First-principles data

According to HSE06, monoclinic Zn4CdSeTe4 [Cm] has a unit-cell edge length a of 7.514 angstrom, a b-axis lattice constant of 4.338 angstrom and a c-axis lattice parameter of 17.97 angstrom. At the optPBE-vdW level, rhombohedral Sn2HfS3Se3 [R3] shows an electron band mass of 0.49 m_0. At the r2SCAN level, trigonal SnFe2Sr3O9 [P-3m1] shows a transverse elastic wave velocity in the polycrystal of 4.053 km/s and a θ_D^el of 586.4 K. At the PBEsol level, a P_Te center in tetragonal HgCd4SeTe4 [I-4] (1 in 12) shows a calculated maximum gap around the Fermi energy of 0.344 eV and a calculated occupied-unoccupied gap of 0.000 eV. At the PET-MAD-S 1.6 (machine-learned potential) level, the (110) facet of tetragonal ZnLa2Ca [P4mm] (12.9 Å film) shows a γ_surf of 0.69 J/m^2. According to HSE06+D3, a sheet of AuInTe2 [Pccm] (4 layers) has an electron affinity of 4.24 eV. According to HISS+SOC, the (100) facet of tetragonal AuNb2 [P4/nmm] (10.1 Å film) (remark: doubtful: it includes the strain energy of another functional's geometry) has a γ_surf of 2.44 J/m^2. At the r2SCAN level, Cl substituting for N (site 3 of 4) in Ta3W3C2N4 [P3m1] (1 in 16) shows a substitution energy E_sub of 6.24 eV. According to HSE06, monoclinic Pt3RhIr3Fe2 [Cm] (remark: not the ground state) has a magnetic moment of 1.04 Bohr magnetons per atom. At the optB86b-vdW level, Bi substituting for Ge in CaB2GeO6 [R-3] (1 in 4) shows a calculated maximum gap around the Fermi energy of 3.082 eV and a calculated occupied-unoccupied gap of 0.144 eV. According to SCAN+rVV10, a neutral V_K center (site 1 of 2) in rhombohedral LaK2RbI6 [R3] (30-atom cell) has a calculated maximum gap around the Fermi energy of 3.691 eV and a calculated occupied-unoccupied gap of 0.000 eV. In the lab, PbTl4Te3 (I4/mcm) shows a band gap of 0.19 eV (tetragonal, single crystal, ellipsometry / UV-vis diffuse reflectance). According to r2SCANh, tetragonal PbTl4Te3 [I4/mcm] has a calculated maximum gap around the Fermi energy of 0.755 eV and a calculated occupied-unoccupied gap of 0.755 eV. According to PBEsol, a neutral V_Zr center (4-fold site) in trigonal Bi2SnZr6 [P31m] (27-atom cell, from the pure elements) has a formation enthalpy of 0.74 eV. According to r2SCAN, the (11-20) facet of hexagonal In2Rh4LaCa [P-6m2] (6.8 Å film) has a DOS within ~0.2 eV of E_F of 0.912 states/eV per atom. At the r2SCAN level, the (110) facet of tetragonal Pd2TiSc [P4/mmm] (8.9 Å film) shows a γ_surf of 1.35 J/m^2. According to SOGGA, the (10-10) facet of hexagonal Al3NiNb2 [P6_3/mmc] (4.4 Å film) has a work function Φ of 4.09 eV. At the HSE06 level, a neutral Ti-on-W antisite (site 2 of 2) in W2TiSi2C5 [R3m] (40-atom cell, from the pure elements) (remark: doubtful: it includes the strain energy of another functional's geometry) shows a formation enthalpy of -2.09 eV. According to PBEsol, the (001) facet of orthorhombic Bi2LaSb2 [Cmcm] (7.1 Å film) has a work function Φ of 3.94 eV. According to r2SCAN, Ti5Fe4Ga [P4/mmm] has a DOS within ~0.4 eV of E_F of 0.596 states/eV per atom. At the rev-vdW-DF2 level, monoclinic SnTl2F2BrCl3 [C2] shows a formation energy of -1.52 eV per atom. At the GW (G0W0 from r2SCAN) level, trigonal In3SeF7 [P3m1] shows a calculated bandgap energy of 5.01 eV. At the r2SCAN-L level, Ba2CaPt7B2 [C2/m] shows a DOS within ~0.4 eV of E_F of 0.241 states/eV per atom. According to r2SCAN, a neutral Ca vacancy in CaPdPtGe2 [I-4m2] (25-atom cell, from the pure elements) has a formation enthalpy of 3.39 eV. At the r2SCAN level, hexagonal InRhY [P-62m] shows a formation energy of -0.85 eV per atom.